HSEsol run on NaH3Se2O6 (space group P21/c) finished: volume = 11.7 Å³/atom
r2SCAN+rVV10 run on BiMg2VO6 (space group Pnma) finished: volume = 13.0 Å³/atom
vdW-DF2 run on alpha-magnesium antimonide finished: volume = 28.4 Å³/atom; vs expt.: volume = 26.18 Å³/atom (diffraction)
optB88-vdW run on Zr5Sn3 (space group P63/mcm) finished: volume = 22.8 Å³/atom